Simulation summary

| Crystal | Space group | Case | Theory | Remark | Result | experiment |
|---|---|---|---|---|---|---|
| Al₂Cu₃Ta | P4/mmm | - | DFT (r2SCAN) | - | E_form -0.17 eV/atom | - |
| ReSSe | P-3m1 | - | RPA@r²SCAN | - | E_form -0.18 eV/atom | - |
| GaPtNb₆ | Pm3̄ | on the lattice of Mo6PtGa | DFT-PBEsol | - | calculated bandgap energy 0.00 eV | - |
| RhNiHg2 | P4/mmm | - | hybrid DFT (HSE06) | - | lowest Γ-point phonon frequency excluding acoustic modes (imaginary reported as negative) 51.48 1/cm | - |
| Zn₅Ta | P6̄2m | - | PET-MAD-S 1.6 (machine-learned potential) | - | E_form 0.13 eV/atom | - |
| Zn5S2Te3 | I-4m2 | - | SCAN+rVV10 | - | E_form -0.61 eV/atom | - |
| BiSbV₂O₈ | P2 | +4.5% biaxial strain in the (100) plane | DFT (LDA) | - | V/N 15.1 A^3/atom | - |
| SnPb₂CaTe₄ | P4/mmm | - | hybrid DFT (HSE06) | - | compression modulus 42 GPa | - |
| Na2HgSiSeTe3 | Cm | - | hybrid DFT (HSE06) | - | E_form -0.57 eV/atom | - |
| CuNaC₂ | P4/mmm | -1% uniaxial strain along [100] | r²SCAN+D4 | - | lowest Γ-point phonon frequency excluding acoustic modes (imaginary reported as negative) 100.6 1/cm | - |
| CaPdSb2O6 | R3 | on the lattice of CaPdBi2O6 | DFT (r2SCAN) | - | lowest Γ-point phonon frequency excluding acoustic modes (imaginary reported as negative) 82.82 1/cm; mean clamped-ion dielectric constant 6.108; long-wavelength refractive index n∞ averaged over polarisation directions 2.471 | - |
| CaBaOSe | P6₃mc | - | DFT (r2SCAN) | - | lowest Γ-point phonon frequency excluding acoustic modes (imaginary reported as negative) 50.12 1/cm; mean clamped-ion dielectric constant 3.865; long-wavelength refractive index n∞ averaged over polarisation directions 1.966; birefringence n∥ − n⊥ relative to the optic axis -0.011 | - |
| HfZn₂O₄ | Cmmm | - | DD-RSH-CAM | - | calculated bandgap energy 5.30 eV | - |
| thortveitite (Sc2Si2O7) | C2/m | - | HSE06+BSE | - | binding energy of the first direct exciton 1.139 eV; spectral position of the lowest-energy bright exciton 5.841 eV; real part of the complex refractive index at 589 nm with excitonic effects 1.870 | refractive index = 1.785 (at 589 nm, middle principal value) |
| MgCd2WO6 | R3 | - | DD-r²SCANH+SOC | - | calculated minimum vertical band gap 4.767 eV | - |
| AlCo₃Zr₂ | R3̄m | - | DFT (r2SCAN) | - | E_form -0.32 eV/atom | - |
| Ga₂InPAs₂ | Imm2 | - | DFT-PBEsol | - | E_form -0.28 eV/atom | - |
| InLaPt2Al2 | P-3m1 | - | SevenNet-l3i5 (machine-learned potential) | without LO-TO splitting | highest Γ-point phonon frequency 274 1/cm | - |
| BaMg3La2 | P4/mmm | -1.5% uniaxial strain along [110] | DFT (LDA) | - | DOS within ~0.2 eV of EF 0.890 states/eV per atom; ΔE vs. the undeformed cell 1.086 meV atom⁻¹; axial stress under uniaxial loading (tensile positive) -0.694 GPa | - |
| Sr6Ir3Zn2Cd | Cm | - | DFT (LDA) | - | V/N 30.3 A^3/atom | - |
| gamma′-Co₄N | - | - | optB86b-vdW | - | lowest Γ-point phonon frequency excluding acoustic modes (imaginary reported as negative) 100.3 1/cm | - |
| AlAg₄Ti | Cmmm | - | hybrid DFT (HSE06) | - | calculated bandgap energy 0.00 eV | - |
| ZnNiBaF₆ | P312 | - | MACE-MPA-0 (machine-learned potential) | - | Hill shear modulus 24.00 GPa; Hill-averaged Young's modulus 63.44 GPa; C11 99.96 GPa; C12 48.44 GPa; C13 42.66 GPa; C33 73.84 GPa | - |
| Al₃PO₇ | R3m | - | DFT (r2SCAN) | - | lowest Γ-point phonon frequency excluding acoustic modes (imaginary reported as negative) 82.81 1/cm; isotropic average of the lattice thermal conductivity tensor at 300 K 14.75 W/mK; 300 K lattice thermal conductivity (LTC) transverse to the c axis 15.12 W/mK; phonon thermal conductivity along the c-axis at 300 K 14.02 W/mK; orientation-averaged phonon thermal conductivity at 300 K for isotopically pure material 14.77 W/mK | - |
| AlMoO₄ | Cmmm | on the lattice of MoInO4 | DFT (r2SCAN) | - | magnetic moment 0.17 μB per atom | - |
| In₃AlP₃Sb | Pm | +2.4% uniaxial strain along [100] | PBE0 | - | calculated bandgap energy 1.36 eV | - |
| zinc blende HgSe | F4̄3m | - | r²SCAN+rVV10+SOC | - | V/N 28.7 A^3/atom | volume = 28.15 Å³/atom (diffraction) |
| CuLa₂LiO₂S₂ | P4̄m2 | - | DFT (r2SCAN) | - | static dielectric constant ε0 18.6 | - |
| InGa4AlP6 | P3m1 | - | r²SCAN+SOC | - | E_form -0.52 eV/atom | - |
| BiAuRb₂ | Cmcm | on the lattice of Rb2AgBi | hybrid DFT (HSE06) | - | calculated bandgap energy 1.23 eV | - |
| ZrSnBr8 | P2 | - | optB88-vdW | - | calculated minimum vertical band gap 1.153 eV | - |
| BaCu2P4 | I4/mmm | - | hybrid DFT (HSE06) | - | calculated bandgap energy 0.00 eV | - |